With PBE, we obtain for a 2D form of monoclinic MoReSe₄ in Cm (1 ML) a theoretical band gap Eg of 0.00 eV.
With HSE06, we obtain for rhombohedral Bi₃SbI₁₂ in R3 a theoretical band gap Eg of 2.78 eV.
Calculations on trigonal CsRbZrF₆ in P-3m1 with HSE06@PBE yield a theoretical band gap Eg of 9.53 eV.
With PBE0@PBE, we obtain for tetragonal Al₂AsP in P-4m2 a theoretical band gap Eg of 2.54 eV.
With LDA, we obtain for a 2D form of monoclinic WMoSTe₃ in C2/m (1 ML) a theoretical band gap Eg of 1.29 eV.
With HSE06@PBE, we obtain for the (001) face of monoclinic GeSiN₂O in P2₁ (d_slab = 9.6 Å) a theoretical band gap Eg of 4.13 eV.
With HSE06@PBE, we obtain for the (11-20) surface of In2AlP3 in P3m1 (6.1 Å film) a theoretical band gap Eg of 1.27 eV.
Calculations on orthorhombic LaNiZnSi in Cmmm with PBEsol yield a theoretical band gap Eg of 0.00 eV.
Calculations on MgZn2Te3 in P3m1 with HSE06@PBE yield a theoretical band gap Eg of 2.24 eV.
Calculations on the (100) surface of IrRh5 in C2/m (19.9 Å film) with RPBE yield a theoretical band gap Eg of 0.00 eV.
With PBE, we obtain for the (11-20) face of trigonal CsRbTiF₆ in P3m1 (d_slab = 12.1 Å) a theoretical band gap Eg of 4.55 eV.
With LDA, we obtain for the (001) face of karrooite (magnesium dititanate) in Cmcm (d_slab = 10.1 Å) a theoretical band gap Eg of 2.04 eV. Measurements on bulk MgTi2O5 (pseudobrookite, Cmcm) find a band gap of 3.4 eV.
Calculations on the (11-20) face of rhombohedral HfNbCN in R3m (d_slab = 9.5 Å) with PBE yield a theoretical band gap Eg of 0.00 eV.
Calculations on tetragonal Zr₄AuP in P4/mcc with PBE yield a theoretical band gap Eg of 0.00 eV.
With PBE+D3(BJ), we obtain for a sheet of PbSnI6 in R3 (2 layers) a theoretical band gap Eg of 0.72 eV.
With PBEsol, we obtain for cubic perovskite potassium zinc fluoride in Pm-3m a theoretical band gap Eg of 3.58 eV.
With r2SCAN, we obtain for the (110) face of cubic HfW in Pm-3m (d_slab = 9.3 Å) a theoretical band gap Eg of 0.00 eV.
Calculations on a 2D form of gamma-indium monoselenide in R3m (1 ML) with HSE06@PBE yield a theoretical band gap Eg of 2.34 eV. As measured, InSe (gamma, layered, R3m) has an optical gap of 1.9 eV (few layers, 2 layers, photoluminescence).
Calculations on monoclinic Sb₃GaSeS₃Te₂ in Cm with HSE06 yield a theoretical band gap Eg of 0.80 eV.
Calculations on the (110) surface of RuNiAgAl2 in I4mm (8.4 Å film) with PBE yield a theoretical band gap Eg of 0.00 eV.
With PBE, we obtain for the (100) surface of GeSi5 in I-4m2 (5.9 Å film, hydrogen-capped) a theoretical band gap Eg of 1.48 eV.
Calculations on orthorhombic AlB₃N₂As₂ in Imm2 with PBE yield a theoretical band gap Eg of 0.00 eV.
Calculations on the (110) face of tetragonal CoNiCu in I4mm (d_slab = 3.5 Å) with PBE yield a theoretical band gap Eg of 0.00 eV.
Calculations on zinc blende ZnS in F-43m with HSE06 yield a theoretical band gap Eg of 3.50 eV. Measurements on it find a band gap of 3.84 eV (β, zincblende).
With LDA, we obtain for molybdenum trioxide-II a theoretical band gap Eg of 1.71 eV. Experiment gives MoO3 (Pnma) a band gap of 2.9 eV (direct).
Calculations on a 2D form of monoclinic Sn₂S₃Se in Cm (2L) with HSE06 yield a theoretical band gap Eg of 1.73 eV.
With r2SCAN, we obtain for the (100) face of orthorhombic CdHgS₂ in Pmn2₁ (d_slab = 4.2 Å) a theoretical band gap Eg of 2.21 eV.
Calculations on the (010) face of monoclinic In₃PAsSb in Cm (d_slab = 8.7 Å) with PBEsol+D3 yield a theoretical band gap Eg of 0.97 eV.
Calculations on HfGeO4 in Cmmm with TPSS yield a theoretical band gap Eg of 1.91 eV.
With optB88-vdW, we obtain for hexagonal close-packed lead a theoretical band gap Eg of 0.00 eV. Measurements on Pb (phase not stated) find a band gap of 0 eV (a metal, no gap).
Calculations on the (11-20) face of rhombohedral SnGeSe₂ in R3m (d_slab = 8.2 Å) with optB88-vdW yield a theoretical band gap Eg of 0.86 eV.
Calculations on a (110)-oriented film of BaTe (barium telluride) (thickness ~10 Å, Cd replacing the outermost Ba atoms) with WC yield a theoretical band gap Eg of 0.41 eV.